First-principles data

CdHgTe<sub>2</sub> (#115) by PBEsol (remark: without LO-TO splitting) => highest-frequency Γ mode without LO–TO splitting 147 cm⁻¹
C<sub>2</sub>SiTa (#115) by PBE (remark: without LO-TO splitting) => highest-frequency Γ mode without LO–TO splitting 707 cm⁻¹
Cd<sub>2</sub>SSe (#156) by PBEsol (remark: without LO-TO splitting) => highest-frequency Γ mode without LO–TO splitting 263 cm⁻¹
rock-salt SY (#225), uniaxial ε_[110] = +2%, ε<sub>⊥</sub> = 0 by r2SCAN (remark: without LO-TO splitting) => highest-frequency Γ mode without LO–TO splitting 291 cm⁻¹
chalcopyrite AsGa<sub>2</sub>P by PET-OMAD-S (machine-learned potential) (remark: without LO-TO splitting) => highest-frequency Γ mode without LO–TO splitting 359 cm⁻¹
hcp Ag (P63/mmc), +0.5% biaxial strain in the (0001) plane by PBEsol (remark: without LO-TO splitting) => highest-frequency Γ mode without LO–TO splitting 179 cm⁻¹
AgAl<sub>5</sub>Ta<sub>2</sub> (#123) by PET-OMAD-S (machine-learned potential) (remark: without LO-TO splitting) => highest-frequency Γ mode without LO–TO splitting 320 cm⁻¹
AlB2-type HfB2 (P6/mmm), at 10 GPa by PET-OMAD-S (machine-learned potential) (remark: without LO-TO splitting) => highest-frequency Γ mode without LO–TO splitting 810 cm⁻¹
antifluorite Li<sub>2</sub>Se (#225), at 2 GPa by PBEsol (remark: without LO-TO splitting) => highest-frequency Γ mode without LO–TO splitting 377 cm⁻¹
AlCu<sub>2</sub>Li (#225) by PBEsol (remark: without LO-TO splitting) => highest-frequency Γ mode without LO–TO splitting 442 cm⁻¹
K2S (Fm-3m) by PBEsol (remark: without LO-TO splitting) => highest-frequency Γ mode without LO–TO splitting 169 cm⁻¹
Cd<sub>2</sub>HgS<sub>3</sub> (#156) by PET-OMAD-S (machine-learned potential) (remark: without LO-TO splitting) => highest-frequency Γ mode without LO–TO splitting 288 cm⁻¹
zinc-blende GaSb (F-43m), at 4 GPa by PBEsol (remark: without LO-TO splitting) => highest-frequency Γ mode without LO–TO splitting 241 cm⁻¹ [lab value: GaSb (zinc blende, F-43m) at ambient pressure: highest zone-centre phonon = 225.6 cm⁻¹ (Raman scattering)]
zinc-blende BeSe (#216), at 10 GPa by LDA (remark: without LO-TO splitting) => highest-frequency Γ mode without LO–TO splitting 594 cm⁻¹ [lab value: BeSe (F-43m): highest zone-centre phonon = 501 cm⁻¹ (film, Raman scattering)]
SiSn (R-3m) by PET-OMAD-S (machine-learned potential) (remark: without LO-TO splitting) => highest-frequency Γ mode without LO–TO splitting 403 cm⁻¹
NiAs-type ScTe, under uniaxial strain of -1.2% in the [0001] direction by r2SCAN (remark: without LO-TO splitting) => highest-frequency Γ mode without LO–TO splitting 208 cm⁻¹
inverse perovskite AuK<sub>3</sub>O, at 3 GPa by PBEsol (remark: without LO-TO splitting) => highest-frequency Γ mode without LO–TO splitting 306 cm⁻¹
LaZn (Pm-3m), -0.5% biaxial strain in the (110) plane by PET-OMat-S (machine-learned potential) (remark: without LO-TO splitting) => highest-frequency Γ mode without LO–TO splitting 116 cm⁻¹
NTaV (#156) by PET-OMat-S (machine-learned potential) (remark: without LO-TO splitting) => highest-frequency Γ mode without LO–TO splitting 556 cm⁻¹
galena (PbS) (Fm-3m) by PBEsol (remark: without LO-TO splitting) => highest-frequency Γ mode without LO–TO splitting 69 cm⁻¹ [lab value: highest zone-centre phonon = 65 cm⁻¹ (at 300 K)]
C<sub>2</sub>NNbTi<sub>2</sub> (#107) by PBEsol (remark: without LO-TO splitting) => highest-frequency Γ mode without LO–TO splitting 660 cm⁻¹
AuScSi (#216) by PET-OMAD-S (machine-learned potential) (remark: without LO-TO splitting) => highest-frequency Γ mode without LO–TO splitting 269 cm⁻¹
rock-salt BaS, (001)-plane biaxial strain: +2.4%, cell clamped out of plane by PBEsol (remark: without LO-TO splitting) => highest-frequency Γ mode without LO–TO splitting 153 cm⁻¹ [lab value: unstrained BaS (Fm-3m): highest zone-centre phonon = 150 cm⁻¹ (infrared reflection TO mode)]
L10 PtZn (#123), at 7.5 GPa by LDA (remark: without LO-TO splitting) => highest-frequency Γ mode without LO–TO splitting 229 cm⁻¹